Computed values

* triclinic Ir₃Co₄ intermetallic (No. 2), (010) face, 10.4 Å thick: GGA-PBEsol WF 5.07 eV
* rhombohedral La₂Pd₆B (lanthanum palladium boride) (No. 166), phosphorus substituting for boron (P_B), 1 out of 4: WC density of electronic states g(E) within roughly 0.4 eV on either side of the Fermi level 0.335 states/eV per atom
* Fe2Pd5 (C2/c), (001) surface, 3.5 Å film: HISS (remark: doubtful: the result may have an error that comes from the set-up or the analysis) largest single-site spin moment (m_max) 3.583 μB
* rhombohedral La₂Y₃ intermetallic (No. 166): vdW-DF-cx theoretical bandgap 0.00 eV
* Ta10Nb3 (P-1), (010) surface, 16.2 Å film: HSE WF 3.85 eV
* HfZr3NbN5 (Imm2), (010) surface, 4.5 Å film: LDA (remark: doubtful: it includes the strain energy of another functional's geometry) surface energy 1.82 J m⁻²
* Sn5SiGe6 (P1), neutral Ge-on-Sn antisite (next to 1 Ge, 2 Si and 1 Sn), 24-atom cell: LDA density of electronic states g(E) within roughly 0.4 eV on either side of the Fermi level 0.121 states/eV per atom
* Hf4AuSnN2 (P-6m2): GGA-PBEsol (remark: without LO-TO splitting) highest optical phonon frequency at Γ 520 1/cm
* chalcopyrite AgInS₂ (No. 122), arsenic substituting for indium (As_In), 1 out of 10: HSE substitutional energy 2.67 eV
* Sc4TiIn5 (P4/mmm), (110) surface, 6.6 Å film: HSE density of electronic states g(E) within roughly 0.2 eV on either side of the Fermi level 0.578 states/eV per atom, spin polarization near E_F -12.37 %, largest single-site spin moment (m_max) 1.519 μB
* rhombohedral ordered Ga₀.₅Al₀.₅As₀.₅Sb₀.₅(112̄0) surface (No. 160), 4.2 Å thick: HSE valence band maximum below the vacuum level 5.64 eV
* Na2ScSbS4 (P2/m): MACE-MPA-0+D3(BJ) (machine-learned potential) bulk modulus B_0 49 GPa
* cubic Tl₂VCl₆ (thallium vanadium chloride) (No. 225): r²SCAN total magnetic moment per atom 0.11 μB per atom
* monoclinic CsLiCd₃O₄ (cesium lithium cadmium oxide) (No. 8), (010) face, 3.7 Å thick: r²SCAN conduction band minimum below the vacuum level 1.70 eV
* hexagonal BaPt₂Cu₃ intermetallic (No. 191): GGA-PBEsol theoretical bandgap 0.00 eV
* ScBi3S6 (P21/m), (001) surface, 11.0 Å film: BLYP theoretical lowest direct band-gap energy E_dir 0.988 eV
* Sr2CoPtO6 (I4/m), (100) surface, 5.2 Å film: LDA total magnetic moment per atom 0.27 μB per atom
* TaPd7 (C2/m), neutral Pd vacancy (next to 12 Pd), 32-atom cell, Pd-rich: r²SCAN defect formation enthalpy ΔH_f 1.48 eV
* tetragonal ordered AlP₀.₂₅As₀.₅Sb₀.₂₅ (No. 121): HSE theoretical bandgap 1.82 eV
* L21 MnCo₂Al, scandium substituting for cobalt (Sc_Co), 1 out of 16: r²SCAN density of electronic states g(E) within roughly 0.4 eV on either side of the Fermi level 0.714 states/eV per atom, spin polarization near E_F 7.03 %, total magnetization of the cell 34.59 μB, largest single-site spin moment (m_max) 3.089 μB
* hexagonal MgCo₆P₄ (magnesium cobalt phosphide) (No. 187), carbon substituting for phosphorus (C_P) (9-fold site), 1 out of 12: r²SCAN density of electronic states g(E) within roughly 0.4 eV on either side of the Fermi level 0.537 states/eV per atom
* O1-NiO₂, cobalt substituting for nickel (Co_Ni), 1 out of 9: rVV10 (remark: doubtful) theoretical widest band gap in the vicinity of the Fermi level 0.304 eV
* MnCo5Ge3 (P63/mcm), Ni substituting for Co (11-fold site), 1 in 20: r²SCAN (remark: not the ground state; doubtful: the cells may differ in a second way, such as a distortion that only some of them made, so their differences needn't come from the stated change) density of electronic states g(E) within roughly 0.4 eV on either side of the Fermi level 0.641 states/eV per atom, spin polarization near E_F -36.40 %, total magnetization of the cell 34.31 μB
* monoclinic Sr₂CaMoO₆ (strontium calcium molybdenum oxide) (No. 14), magnesium substituting for calcium (Mg_Ca), 1 out of 4: RS-DDH theoretical widest band gap in the vicinity of the Fermi level 4.310 eV, theoretical HOMO-LUMO energy gap ΔE_HL 4.310 eV; vs measured: undoped Sr2CaMoO6 (P21/c): optical gap 2.7 eV (at room temperature, from the onset of optical absorption)
* tetragonal Mg₂Au₂Ag intermetallic (No. 127), neutral antisite magnesium on the silver sublattice (Mg_Ag), supercell of 30 atoms: HSE density of electronic states g(E) within roughly 0.4 eV on either side of the Fermi level 0.257 states/eV per atom
* SnZnS₂ (tin zinc sulfide), 2D form: GGA-PBEsol (remark: doubtful) valence band maximum below the vacuum level 5.92 eV
* GeS2 (Fdd2), Ir substituting for Ge (site 1 of 2), 16.7% Ir: r²SCAN+D3(BJ) total magnetization of the cell 1 μB, largest single-site spin moment (m_max) 0.385 μB
* D022 NbPd₃: vdW-DF2 density of electronic states g(E) within roughly 0.4 eV on either side of the Fermi level 0.537 states/eV per atom
* monoclinic ordered CdSe₀.₇₅Te₀.₂₅ (No. 7), bismuth substituting for tellurium (Bi_Te), 1 out of 4: GGA-PBEsol (remark: doubtful) total magnetization of the cell 0.332 μB, largest single-site spin moment (m_max) 0.076 μB
* monoclinic ordered Na₀.₅Li₁.₅MnBr₂Cl₂ (No. 6): GGA-PBEsol (remark: doubtful) direction-averaged hole mass m_h (harmonic mean) 2.288 m0
* hexagonal V₅P₃ (vanadium phosphide) (No. 193), neutral vanadium-site vacancy (v_V) (8-fold site), supercell of 32 atoms: r²SCAN density of electronic states g(E) within roughly 0.4 eV on either side of the Fermi level 0.858 states/eV per atom
* cubic Cs₂ScAgF₆ (cesium scandium silver fluoride) (No. 225): r²SCAN lattice constant a 8.973 angstrom